When wurtzite SiGe (-3.6% uniaxial strain along [0001], other dimensions held) is calculated with Tersoff (force field) (remark: without LO-TO splitting), the top zone-centre optical mode is 477 cm^-1. In experiments on Si0.5Ge0.5 (diamond-type random alloy, Fd-3m), the highest zone-centre phonon is 490 cm⁻¹ (film, 300 K, Raman scattering).
We ran GFN1-xTB (tight binding) on CoNiSi4 (P4/mmm) (remark: without LO-TO splitting) and found that its top zone-centre optical mode is 353 cm^-1.
When elpasolite K₂NaFeF₆ (on the lattice of Rb2NaFeF6) is calculated with PBE (remark: without LO-TO splitting), the top zone-centre optical mode is 483 cm^-1.
When α-potassium bifluoride (I4/mcm) (-0.75% uniaxial strain along [100]) is calculated with PBE (remark: without LO-TO splitting), the top zone-centre optical mode is 1518 cm^-1. When unstrained KHF2 (I4/mcm) is measured, the highest zone-centre phonon is 1450 cm⁻¹ (infrared absorption between 90 and 293 K).
When orthorhombic ZrTi₃O₈ (Cmmm) (+1.5% shear strain between [100] and [010]) is calculated with SevenNet-l3i5 (machine-learned potential) (remark: without LO-TO splitting), the top zone-centre optical mode is 756 cm^-1.
When zinc-blende mercury telluride is calculated with PBE (remark: without LO-TO splitting), the top zone-centre optical mode is 98 cm^-1. As measured, HgTe (zinc blende, F-43m) has a highest zone-centre phonon of 116 cm⁻¹ (film, 1.5 K, resonant Raman scattering).
When orthorhombic Cr₄CN₃ (Pmmm) is calculated with MACE-MPA-0 (machine-learned potential) (remark: without LO-TO splitting), the top zone-centre optical mode is 527 cm^-1.
We ran PET-OMat-S (machine-learned potential) on α-Sn (Fd-3m) (remark: without LO-TO splitting) and found that its top zone-centre optical mode is 178 cm^-1. As measured, Sn (alpha-Sn, diamond structure, Fd-3m) has a highest zone-centre phonon of 197 cm⁻¹ (film, Raman spectroscopy).